Calculated properties

Within r2SCAN, a (100) surface slab of B1 Fe1 Ir1 (thickness: approx. 8 Å, indexing: ordered cell, substitution: Ru for outermost Fe) is found to have a DOS near E_F (about ±0.2 eV) of 0.444 states/eV per atom, a spin polarization near E_F of -22.29 % and a largest local spin magnetic moment μ_spin of 3.055 Bohr magnetons.
Nb3 Ru4 Ta1(110) surface (No. 123) (film thickness 6.4 Å) was studied in r2SCAN, where its avg. NN distance r_NN equals 2.650 angstrom, its distance between the top and bottom atomic planes of the slab equals 4.557 angstrom and its shortest interatomic distance equals 2.601 angstrom.
La2 N3 O1 Ta1 (No. 71) was studied in r²SCAN+rVV10, where its calculated direct band gap equals 0.644 eV.
Co1 Ga1 Ge1 Ru1(110) surface (No. 216) (film thickness 4.2 Å) was studied in r2SCAN, where its calculated band gap E_g equals 0.0 eV.
A neutral vacancy on the tellurium sublattice in Ag1 Ba2 Cu1 F2 Te2 (No. 115) (pure-element reservoirs, 32-atom supercell) was studied in SCAN+rVV10 (remark: doubtful: it includes the strain energy of another functional's geometry), where its formation energy E_f equals 2.1 eV.
Np2NSb (R-3m) was studied in PBEsol, where its bulk elastic modulus equals 93 GPa.
When Cu1 Se1 Tl1 (P4/nmm) is measured, the formation enthalpy is -81.37 kJ/mol, or -0.2811 eV/atom (298 K, EMF). Cu1 Se1 Tl1 (No. 129) was studied in rev-vdW-DF2, where its E_f equals -0.2 eV per atom.
Within LDA, Ni2 Zn3 Zr1 (No. 191) is found to have a DOS near E_F (about ±0.4 eV) of 0.591 states/eV per atom.
Sc2TeSe (P63/mmc) was studied in PBEsol, where its atomic volume equals 22 A^3/atom.
Within PBEsol, NaAgTe2O7 (Imma) is found to have a DOS near E_F (about ±0.4 eV) of 0.177 states/eV per atom and an energy of mixing ΔE_mix (reference states: Ag2Te2O7 and Na2Te2O7, both in space group Imma) of -4.149 meV atom⁻¹.
Within PBEsol, the (100) surface of CuSn2 (Pnma) (10.7 Å film) is found to have a work function Φ of 4.4 eV.
Within HSE06, V3Ru (Cmcm) is found to have a DOS near E_F (about ±0.4 eV) of 0.467 states/eV per atom.
Li1 Nb2 O8 Ta1 (No. 2) was studied in r2SCAN (remark: doubtful), where its electron effective mass m* equals 2.32 mₑ.
Al9 Nb1 Ti2(001) surface (No. 71) (film thickness 17.2 Å) was studied in HSE06, where its DOS near E_F (about ±0.2 eV) equals 0.357 states/eV per atom.
Within optPBE-vdW, a neutral indium-on-palladium antisite (site 4 of 5) in In1 Pd14 Sb1 (No. 123) (pure-element reservoirs, 32-atom supercell) (remark: doubtful: it includes the strain energy of another functional's geometry) is found to have a formation energy E_f of -1.5 eV.
Within PET-OMAD-S (machine-learned potential), Al2 Ge4 La2 Sr1 (No. 8) is found to have an atomic volume of 23 A^3/atom.
The (11-20) surface of InSn (P-6m2) (19.4 Å film) was studied in LDA (remark: doubtful: the cells may differ in a second way, such as a distortion that only some of them made, so their differences needn't come from the stated change), where its work function Φ equals 4.0 eV.
Cadmium incorporated on the copper sublattice (site 1 of 2) in kesterite CZTSe (No. 82) (with 10% cadmium) was studied in GAM, where its calculated occupied-unoccupied gap equals 0.000 eV.
Within MVS, In5 Ir1 (No. 51) is found to have a DOS near E_F (about ±0.4 eV) of 0.322 states/eV per atom.
Experimentally, Cu3PSe4 (Pmn21) has an optical gap of 1.4 eV (at room temperature, by diffuse reflectance, on a powder). Niobium incorporated on the copper sublattice (site 1 of 2) in enargite-type copper selenophosphate (substitution level 1/12) was studied in HISS+SOC, where its calculated largest E_g near the Fermi energy equals 1.029 eV and its calculated occupied-unoccupied gap equals 1.029 eV.
Indium incorporated on the gold sublattice in Au1 Ca4 Ga3 (No. 25) (substitution level 1/4) was studied in r2SCAN, where its lattice parameter along the a axis equals 4.177 angstrom, its length of lattice vector b equals 4.409 angstrom, its unit-cell parameter c equals 11.37 angstrom, its mean distance between the dopant and its 2 nearest neighbours equals 2.763 angstrom and its volumetric strain based on volume per atom equals 1.294 %.
Within r2SCAN, C35 Si33 Zn2 (No. 1) (middle pair) is found to have a net magnetic moment of the simulation cell (spin only) of 3.903 Bohr magnetons, a largest local spin magnetic moment μ_spin of 0.319 Bohr magnetons and an energy change ΔE on forming the pair from isolated defects of -0.171 eV.
Experimentally, C2 Mo1 W1 (hexagonal, P-6m2) has a band gap of 0 eV (a metal, no gap). C2 Mo1 W1 (No. 44) was studied in HSE06, where its calculated band gap E_g equals 0.0 eV.
Nickel incorporated on the palladium sublattice in Ca1 Ge2 Pd1 Pt1 (No. 119) (substitution level 1/5) was studied in HSE06, where its substitutional energy equals 0.6 eV.